RPBE run on inverse perovskite Ba3PbO finished: volume per atom = 35 Å³/atom [lab value: volume = 32.54 Å³/atom (diffraction)]
PBE+D3(BJ) run on Bi1 Cl2 La1 Se2 (P4mm, tetragonal) finished: volume per atom = 25 Å³/atom